| Crystal | Space group | System | experimental value | Method | Remark | Result |
|---|---|---|---|---|---|---|
| ordered Sc0.5Ga0.5N | Cm, #8 | +1% uniaxial strain along [010] | - | DFT (PBEsol) | - | average volume per atom 12.4 Å³ per atom |
| AlPS4 | I-4, #82 | - | - | hybrid DFT (HSE06) | - | calculated energy band gap 3.55 eV |
| MgCd3Zn2O6 | P3m1, #156 | - | - | DFT (PBEsol) | - | bulk modulus B_0 114 GPa |
| CsAuMgTe2 | Cmme, #67 | -1.5% biaxial strain in the (010) plane | - | hybrid DFT (HSE06) | - | lowest zone-centre optic mode frequency (negative when imaginary) 15.72 cm⁻¹ |
| Sr2AgAuO4 | C2/m, #12 | - | - | AM05 | - | average volume per atom 15.6 Å³ per atom |
| BaCdPt2In | F222, #22 | - | - | DFT (r2SCAN) | - | average volume per atom 24.0 Å³ per atom |
| TiPt2Se4Te2 | P-3m1, #164 | +1% uniaxial strain along [11-20] | - | r2SCAN+D3(BJ) | without LO-TO splitting | highest phonon wavenumber at q = 0 (without LO–TO splitting) 275 cm⁻¹ |
| Sr3Fe2PbO9 | P-3m1, #164 | - | - | DFT (PBEsol) | doubtful: it relaxed to a cell whose proportions differ from the given one's by over 8% | elastic constant C13 48.97 GPa; elastic constant C33 67.85 GPa; elastic constant C44 64.20 GPa; maximum local spin moment 2.284 μB; Poisson's ratio (Voigt–Reuss–Hill average) 0.210; isotropic aggregate V_P 4.919 km s⁻¹ |
| beta-MoB2 | - | - | MoB2 (hexagonal, P6/mmm): band gap = 0 eV (metallic, no gap) | HSE12s | - | calculated energy band gap 0.00 eV |
| CaAl2S4 | R-3m, #166 | - | - | vdW-DF3-opt2 | - | electron effective mass m* 0.27 m_e |
| LiHf2N3 | P-3m1 | - | - | DFT (PBEsol) | - | ε_s 32.3 |
| RuAl2 | P4/mmm, #123 | - | - | DFT (PBEsol) | - | E_form -0.47 eV/atom |
| W6Pb2GeP3 | Cmm2, #35 | - | - | DFT (r2SCAN) | - | DOS within ~0.4 eV of E_F 0.528 states/eV per atom; maximum phonon frequency at Γ (simulation cell) 386.9 cm⁻¹; energy relative to the composition-weighted average of W2GeP and W2PbP in their P4mm forms 56.23 meV/atom |
| Li6NO5I | F-43m, #216 | - | - | DFT (PBEsol) | - | bulk modulus B_0 59 GPa |
| Mg2CdO3 | C2/c, #15 | - | - | DFT (r2SCAN) | - | average volume per atom 10.7 Å³ per atom |
| ordered Sn0.2Si0.8 | C2/m, #12 | on the lattice of GeSi4 | - | hybrid DFT (HSE06) | - | calculated energy band gap 0.49 eV |
| Ta2C | P-31m, #162 | - | Ta2C (P-3m1): volume = 13.77 Å³/atom (293 K, diffraction) | SOGGA11 | - | average volume per atom 14.2 Å³ per atom |
| V3C2N | Immm | +1.5% biaxial strain in the (001) plane, other dimensions held | - | GFN1-xTB (tight binding) | - | E(ε) − E(0) 7.272 meV/atom; direction-averaged in-plane stress σ_ip (positive for tension) 6.651 GPa |
| TaWO4 | P-421m, #113 | - | - | r2SCAN-L | - | DOS within ~0.4 eV of E_F 0.356 states/eV per atom |
| ordered InP0.75Sb0.25 | Pmm2, #25 | on the lattice of In4As3Sb | - | DFT (r2SCAN) | without LO-TO splitting | highest phonon wavenumber at q = 0 (without LO–TO splitting) 290 cm⁻¹ |
| full-Heusler MnNi2Sb | - | - | - | hybrid DFT (HSE06) | - | calculated energy band gap 0.00 eV |
| wurtzite BP | P63mc, #186 | -1.6% uniaxial strain along [0001] | - | DFT (LDA) | - | E(ε) − E(0) 4.857 meV/atom; longitudinal stress in uniaxial tension (+) or compression (−) -8.004 GPa |
| AgCu2InS4 | I-42m, #121 | on the lattice of AgCu2GaS4 | - | hybrid DFT (HSE06) | - | calculated energy band gap 0.00 eV |
| CrRu3 | Pm-3m, #221 | - | - | MACE-MPA-0 (machine-learned potential) | - | average volume per atom 13.6 Å³ per atom |